Simulation summary

Q: What does DD-r2SCANH give for Bi2SiO5 in Cmc21 (-2% strain applied along the [100] axis)?
A: The calculated band-gap energy is 4.68 eV.

Task: estimate the DFT-PBEsol result for CsAgI2 in P4/nmm (on the lattice of CsAgBr2).
Answer: calculated band-gap energy 0.97 eV

Task: estimate the DFT-HSE06 result for Ga3BNAs3 in Pmm2.
Answer: calculated Eg^dir 0.158 eV

Q: What does DFT-PBEsol give for SnSr2O4 in Cmce?
A: The lowest optical phonon frequency at Γ (imaginary shown as negative) is -29.26 cm⁻¹.

Q: What does DFT-PBEsol give for MgHgO2 in R-3m (remark: doubtful)?
A: The me* is 0.42 m_e.

Task: estimate the DFT-r2SCAN result for AgScSe2 in P3m1.
Answer: V/N 23.9 Å³/atom

Q: What does DFT-PBEsol give for Ru2LaSiAs in I4mm?
A: The elastic stiffness coefficient c33 is 185.0 GPa, the elastic stiffness coefficient c44 is 84.65 GPa, the Drude plasma energy ħω_p averaged over directions is 4.053 eV, the ħω_p,ab is 3.197 eV, the Drude plasma frequency for light polarized along c is 5.371 eV and the direction-averaged resistivity scaling figure of merit (ρ0λ) is 15.58 10⁻¹⁶ Ω m².

Q: What does DFT (LDA) give for HgCd2MgSe4 in I-42m ((001)-plane biaxial strain: +2.4%, cell clamped out of plane)?
A: The ΔE vs. the undeformed cell is 10.61 meV/atom and the mean in-plane stress σ∥ (positive = tensile) is 2.452 GPa.

Q: What does DFT-PBEsol give for AlGa2N3 in I-4m2 (at 2.5 GPa)?
A: The V/N is 10.9 Å³/atom.

Q: What does HISS give for NbHf2SiC4 in P3m1 (remark: without LO-TO splitting)?
A: The ω_max(Γ) is 742 cm⁻¹.

Q: What does mBEEF give for AlLaGe in P6/mmm (at the lattice parameters of LaGaGe)?
A: The density of states N(E) averaged over approximately EF ± 0.2 eV is 0.296 states/eV per atom.

In the lab, unstrained Al2Pt (Fm-3m) shows a volume of 17.20 Å³/atom (diffraction).
Task: estimate the PET-OMAD-S (machine-learned potential) result for fluorite-type Al2Pt in Fm-3m (-1.2% strain applied along the [001] axis).
Answer: V/N 17.0 Å³/atom